DFT results

Compound & Symmetry & System & Method & Result & experimental value \\
\hline
PtPdTe4 & P2/m & - & PET-MAD-S 1.6 (machine-learned potential) & energy of formation -0.4 eV per atom & - \\
Ga$_{2}$AlInN$_{2}$As$_{2}$ & P3m1, No. 156 & (2,2) superlattice & PBEsol & volume 18 Å³ per atom & - \\
tetragonal In$_2$CuAgSe$_2$S$_2$ & No. 81 & (2,2) superlattice & AM05 & energy of formation -0.4 eV per atom & - \\
monoclinic Co$_4$Ru & No. 12 & - & PBEsol & lattice constant a 8.259 Å; lattice constant b 2.515 Å; lattice constant c 6.080 Å; density 10.23 g/cm³; mean distance to the nearest neighbour 2.439 Å; β of the conventional cell 120.1 ° & - \\
tetragonal GaInPAs & No. 115 & (2,2) superlattice & GFN1-xTB (tight binding) & shear modulus (Hill average) 26.20 GPa; Young's modulus (Hill average) 69.46 GPa; elastic constant C11 105.6 GPa; elastic constant C12 38.52 GPa; elastic constant C13 54.48 GPa; elastic constant C33 90.89 GPa & - \\
monoclinic GaAlNP & No. 6 & (2,2) superlattice & PBE & density 3.736 g/cm³; mean distance to the nearest neighbour 2.058 Å; lattice constant a 7.135 Å; lattice constant b 3.502 Å; lattice constant c 10.08 Å; β of the conventional cell 90.84 ° & - \\
orthorhombic In$_3$PAsSb & No. 44 & - & PBEsol & energy of formation -0.1 eV per atom & - \\
Na6ZnAlSn & Cm & 1 + 1 superlattice & r2SCAN & calculated band gap 0.0 eV & - \\
tetragonal PtCoFe & No. 107 & - & MACE-MPA-0 (machine-learned potential) & energy of formation -0.1 eV per atom & - \\
A15 GaNb$_3$ & No. 223 & - & PET-MAD-S 1.6 (machine-learned potential) & volume 17 Å³ per atom & volume 17.21 Å³/atom (diffraction) \\
trigonal Zn$_2$HgCdS$_4$ & No. 156 & (1,1) superlattice & revTPSS & hole mass (harmonic mean over directions) 0.385 m_e & - \\
tetragonal NiPtFeMn & No. 99 & - & PBE & net moment 1.8 μB per atom & - \\